Crystal & Symmetry & System & Functional & Remark & Result & experiment \\
\hline
SnPbSSe & - & two-dimensional crystal, biaxial in-plane strain ε = +0.75% & revPBE & - & hole mass (harmonic mean over directions) 0.209 m_e & - \\
CSn$_3$ & Pm, monoclinic & - & PBEsol & - & formation energy 0.52 eV/atom & - \\
B1 YN & - & -0.8% strain applied along the [110] axis & PBEsol & - & volume 14.2 Å³/atom & unstrained YN (Fm-3m): volume = 14.50 Å³/atom (diffraction) \\
InHgAsS$_3$ & Cc, monoclinic & +1.5% (001) biaxial strain, out-of-plane dimension fixed & r²SCAN & - & calculated smallest direct gap 1.224 eV & - \\
PdAuSn$_8$ & C222, orthorhombic & - & r²SCAN & - & density of states within about 0.2 eV of the Fermi level 0.340 states/eV per atom & - \\
15R-SiC & R3m, rhombohedral & +0.75% biaxial strain parallel to (0001) & PBEsol & - & mean electron effective mass 0.35 m_e & unstrained SiC (15R, R3m): electron mass = 1 m_e \\
InAlS$_3$ & P6$_3$/mmc, hexagonal & +0.5% strain applied along the [11$\bar{2}$0] axis & HSE06@PBE & - & calculated smallest direct gap 2.203 eV & - \\
Al2AsSb & R3m & - & HSE06@PBE & - & calculated band gap 0.98 eV & - \\
TiCo2Al & P4/mmm & - & PBE & without LO-TO splitting & highest zone-center phonon frequency 378 cm-1 & - \\
CdSnO$_2$ & P2$_1$/m, monoclinic & under 8 GPa pressure & r²SCAN & - & volume 15.4 Å³/atom & - \\
TiMoN2 & P-6m2 & -2.4% uniaxial strain along [1-100] & PBE & - & lattice constant a 2.847 Å; lattice constant c 5.440 Å; density 7.357 g/cm³; mean distance to the nearest neighbour 2.125 Å; shortest distance from N to its first shell of neighbours 2.117 Å; longest distance from N to its first shell of neighbours 2.157 Å & - \\
FeNiB2 & Pmc21 & +1.6% uniaxial strain along [010] & PBEsol & - & volume 7.7 Å³/atom & - \\
Fe2PtNi9 & P4/mmm & +1% biaxial strain in the (001) plane & vdW-DF-C09 & - & calculated band gap 0.00 eV & - \\
matlockite-type BaFI & P4/nmm, tetragonal & +0.8% strain applied along the [100] axis & PBEsol & - & volume 27.8 Å³/atom & unstrained BaFI (P4/nmm): volume = 28.74 Å³/atom (diffraction) \\
Sr$_2$OCl$_2$ & Cmmm, orthorhombic & - & SCAN & doubtful: it includes the strain energy of another functional's geometry & formation energy -2.77 eV/atom & - \\
HfSnSe$_4$ & P$\bar{3}$m1, trigonal & under 3 GPa pressure & rev-vdW-DF2 & - & volume 24.4 Å³/atom & - \\